Computed values

| Crystal | Space group | System | Theory | Remark | Result | experimental value |
|---|---|---|---|---|---|---|
| hexagonal zirconium(III) bromide | No. 193 | ε_biax = +0.8% in the (11-20) plane | optB88-vdW | doubtful | density of states within about 0.2 eV of the Fermi level 0.411 states/eV per atom | - |
| PdPTe | Cm | +1% uniaxial strain along [100] | LDA | - | calculated band gap 0.0 eV | - |
| MgZnAl4O8 | F-43m | +3.6% biaxial strain in the (001) plane | PBEsol | - | volume 10 Å³/atom | - |
| tetragonal ordered LaScSn0.5Si0.5 | No. 107 | - | PBEsol | - | lattice constant a 4.398 Å; lattice constant c 16.31 Å; density 5.416 g/cm³; mean distance to the nearest neighbour 3.011 Å; shortest distance from Sn to its first shell of neighbours 3.041 Å; longest distance from Sn to its first shell of neighbours 3.369 Å | - |
| InGaSe2 | P4/mmm | - | PBEsol | - | density of states within about 0.2 eV of the Fermi level 0.395 states/eV per atom; shear modulus (Hill average) 20.50 GPa; Young's modulus (Hill average) 55.34 GPa; elastic constant C11 81.99 GPa; elastic constant C12 44.28 GPa; elastic constant C13 50.68 GPa | - |
| tetragonal Fe6PtAg | No. 123 | - | PBEsol | - | density of states within about 0.2 eV of the Fermi level 1.044 states/eV per atom; spin polarisation near the Fermi level -59.73 %; largest spin moment on one atom 2.657 μB | - |
| orthorhombic TiTaAl2 | No. 65 | - | PBEsol | - | energy of formation -0.3 eV/atom | - |
| tetragonal W7Ru | No. 115 | - | PET-OMat-S (machine-learned potential) | - | lowest optical phonon at the zone centre (negative if imaginary) 90.11 cm⁻¹ | - |
| trigonal Sc5NiN6 | No. 164 | - | AM05 | doubtful | density of states within about 0.4 eV of the Fermi level 0.272 states/eV per atom; spin polarisation near the Fermi level 64.07 % | - |
| tetragonal KMgAs | No. 129 | ε_biax = -1.5% in the (100) plane | PBE | - | energy relative to the unstrained cell 2.578 meV/atom; mean in-plane stress, positive in tension -1.014 GPa | - |
| cubic Cs2LiBiBr6 | No. 225 | +0.5% uniaxial deformation along [111] | PBEsol | - | hole mass (harmonic mean over directions) 1.436 m_e; energy relative to the unstrained cell 0.055 meV/atom; uniaxial stress, positive in tension 0.122 GPa | - |
| hexagonal RuCu3 | No. 187 | - | PBEsol | - | density 10.06 g/cm³; mean distance to the nearest neighbour 2.536 Å; lattice constant a 2.570 Å; lattice constant c 8.413 Å; mean distance from the Ru site to its 12 nearest neighbours 2.598 Å | - |
| orthorhombic RuGa2 | No. 70 | at the lattice parameters of RuAl2 | PBEsol | - | shear modulus (Hill average) 103.2 GPa; Young's modulus (Hill average) 262.4 GPa; Poisson's ratio (Hill average) 0.272; longitudinal speed of sound in a polycrystal 5.819 km/s; transverse speed of sound in a polycrystal 3.259 km/s; elastic Debye temperature 451.3 K | unstrained RuGa2 (orthorhombic TiSi2 type, Fddd): Debye temperature 450 K (ceramic, from elastic constants, ultrasonic pulse echo) |
| NaAuF4 | I4/mcm | -1% biaxial strain in the (110) plane | PBE | - | strain normal to the (110) plane 0.580 % | - |
| trigonal Ti3Nb3Al2C4 | No. 164 | ε_biax = +3% in the (0001) plane | PBEsol | - | lattice constant a 3.176 Å; lattice constant c 18.23 Å; density 5.468 g/cm³; mean distance to the nearest neighbour 2.268 Å; shortest distance from Ti to its first shell of neighbours 2.103 Å; longest distance from Ti to its first shell of neighbours 2.213 Å | - |
| tetragonal HfTa | No. 123 | - | PBE | - | volume 20 Å³/atom | - |
| tetragonal tellurium(II) bromide | No. 136 | pressurized to 4 GPa | r²SCAN+D4 | - | mean electron mass 0.24 m_e | - |
| PbSiO3 | Pm-3m | - | PBEsol | - | volume 10 Å³/atom | PbSiO3 (P2/c): volume 14.93 Å³/atom (diffraction) |
| ZrSnSe4 | - | freestanding sheet, +1% in-plane uniaxial strain perpendicular to the shortest lattice vector | optB88-vdW | - | density of states within about 0.2 eV of the Fermi level 0.228 states/eV per atom; energy relative to the unstrained cell 0.415 meV/atom; uniaxial stress, positive in tension 0.443 N/m | - |
| tetragonal Mg2CoAg | No. 123 | - | PET-OMat-S (machine-learned potential) | - | lowest optical phonon at the zone centre (negative if imaginary) 114.0 cm⁻¹ | - |
| rhombohedral ordered In2CTe0.5Se0.5 | No. 160 | - | HSE06 | - | calculated band gap 0.2 eV | - |
| GeSiAs2Cl2 | C2 | +0.75% biaxial strain in the (001) plane | HSE06@PBE | - | calculated smallest direct gap 1.784 eV | - |
| orthorhombic ditantalum pentoxide | No. 59 | - | r2SCAN | - | energy relative to the I4/mmm structure -163.6 meV/atom | - |
| monoclinic Sn3S4Se2 | No. 8 | - | PBE+D3(BJ) | doubtful | hole mass (harmonic mean over directions) 0.776 m_e | - |
| GaSb | I-4m2 | - | PET-OMat-S (machine-learned potential) | - | bulk modulus 50 GPa | GaSb (F-43m): bulk modulus 56.5 GPa |
| orthorhombic AgCd2AlS4 | No. 31 | ε_biax = +3% in the (001) plane | PBE | doubtful: it includes the strain energy of another functional's geometry | energy relative to the unstrained cell -4.779 meV/atom | - |
| SrLaCuO4 | I4mm | +1.5% biaxial strain in the (001) plane | r2SCAN | - | density of states within about 0.2 eV of the Fermi level 0.236 states/eV per atom; energy relative to the unstrained cell 3.432 meV/atom; mean in-plane stress, positive in tension 2.996 GPa | - |
| CdZnBr4 | - | sheet | PBEsol+D3(BJ) | - | electron affinity 3.2 eV | - |
| tetragonal barium dicarbide | No. 139 | - | CHGNet 0.3.0 (machine-learned potential) | without LO-TO splitting | top optical phonon 1859 cm-1 | highest zone-centre phonon 1832 cm⁻¹ (powder) |
| ordered W0.5Mo0.5S2 | - | freestanding sheet | LAK | - | electron affinity 4.0 eV | - |
| zinc-blende gallium monoarsenide | No. 216 | ε_biax = -2% in the (001) plane | PBE | - | volume 23 Å³/atom | unstrained GaAs (F-43m): volume 22.59 Å³/atom (diffraction) |
| trigonal lanthanum yttriate | No. 156 | - | SCAN | - | volume 15 Å³/atom | - |